Computed values

1. ScTlSe2O8 in P-3m1, at the lattice parameters of ScTlS2O8: HSE06 mean nearest-neighbour distance 1.775 angstrom, mean distance d_avg of the 4 nearest atoms from the Se site 1.619 angstrom
2. WAl5 in R32, under biaxial strain of +2% in the (10-10) plane: OFR2 near-Fermi-level density of states (DOS, window half-width ≈ 0.2 eV) 0.278 states/eV per atom, strain-induced change in total energy 10.70 meV atom⁻¹, direction-averaged in-plane stress σip (positive for tension) 5.824 GPa
3. MgCdSe2 in Amm2, under biaxial strain of +1% in the (100) plane: HSE06 energy at which optical absorption first reaches 10 per micrometre 3.652 eV, optical reflectivity at a wavelength of 589 nm 15.69 %, optical constant n at 589 nm 2.312, absorption index k at 589 nm 0.000, optical constant n at 193 nm 2.460, absorption index k at 193 nm 1.515
4. MnAu4Mg3 in I4/mmm, under biaxial strain of +0.75% in the (001) plane: PBEsol near-Fermi-level density of states (DOS, window half-width ≈ 0.2 eV) 0.344 states/eV per atom, spin polarization near the Fermi level -14.26 %, max. atomic spin moment ms 3.820 Bohr magnetons, strain-induced change in total energy 0.663 meV atom⁻¹, direction-averaged in-plane stress σip (positive for tension) 0.780 GPa
5. cubic BaSi2: PBEsol volume per atom 25 Å3/atom [experiment: BaSi2 (P-3m1): volume 25.20 Å³/atom (diffraction)]
6. B1 SiC: GFN1-xTB (tight binding) volume per atom 9 Å3/atom [experiment: SiC (R3m): volume 10.33 Å³/atom (diffraction)]
7. La2FeHgO6 in R3, R3 order with 43% unlike pairs: PET-OMat-S (machine-learned potential) highest zone-center phonon frequency of the computed cell 603.6 cm^-1, energy difference ΔE with respect to the R-3 arrangement having 57% dissimilar-atom pairs 38.70 meV atom⁻¹
8. PbFI, sheet, +2% uniaxial strain in its plane, at right angles to a shortest lattice vector: HSE06 valence band maximum below the vacuum level 7.2 eV
9. Fe5PtPd3Ni in P4mm, under biaxial strain of -1.5% in the (100) plane: EAM (force field) volume per atom 13 Å3/atom
10. CrPd3As2 in Ibam: r2SCAN volume per atom 16 Å3/atom
11. Cs2SrZn2S4 in C2/m: HSE06 calculated minimum vertical band gap 3.553 eV
12. Sc6S2Se2Te5 in C2/m: HSE06+D3 volume per atom 27 Å3/atom
13. LiCd2InTe4 in I-42m: PBEsol compression modulus 32 GPa
14. Zr2Co2Li in Immm, -3% strain along [010], no Poisson relaxation: PBEsol (remark: doubtful: the average over energy may be far from the value at the Fermi level itself, and can even change the other way) near-Fermi-level density of states (DOS, window half-width ≈ 0.2 eV) 0.794 states/eV per atom
15. IrNiCu2Ag3 in Cm: SevenNet-l3i5 (machine-learned potential) volume per atom 15 Å3/atom
16. InBi2 in P6/mmm, +1.6% uniaxial strain along [1-100], other dimensions held: r2SCAN near-Fermi-level density of states (DOS, window half-width ≈ 0.2 eV) 0.503 states/eV per atom